Calculated properties

Compound; Space group; Method; Theoretical Eg [eV]; experiment
hexagonal UTa₄C₅; P6₃/mmc; DFT-r2SCAN; 0.00; -
BeB4O4N2; C222; DFT-HSE06; 6.90; -
orthorhombic NaTaWO₆; Ima2; DD-r²SCANH with spin-orbit coupling; 5.54; -
orthorhombic nickel chloride (NiCl₂); Pnnm; r²SCAN+U+rVV10; 2.75; NiCl2 (R-3m): band gap = 4.7 eV (single crystal, 100 K, photoconductivity)
monoclinic Lu₂O₂(SeO₄); C2/c; DFT-HSE06; 5.18; -
trigonal CsBe₂F₅; P321; DFT-HSE06; 9.07; -
monoclinic Rb₂KFeF₆; C2/m; DFT-HSE06; 5.35; -
monoclinic RbAs; P2₁/c; DFT-HSE06; 1.33; -
tetragonal ZrOS; P4/nmm; DFT-HSE06; 1.60; -
tetragonal Rb₂PdI₄Br₂; I4/mmm; HSEsol; 0.43; -
MgAl2S4; Pc; evGW0; 5.74; MgAl2S4 (Pnma): band gap = 4.33 eV (single crystal, 13 K, optical absorption)
NaCu3Mn4O12; Im-3; DFT-r2SCAN; 0.00; -
FrAlHBr3; P21/c; HSE06+D3; 6.31; -
rhombohedral CoAl₃O₆; R3; r²SCAN+U; 3.35; -
orthorhombic K₂NaInAs₂; Ibam; DFT-HSE06; 1.32; -
Zn3MnS4; P3m1; DFT-r2SCAN; 2.29; -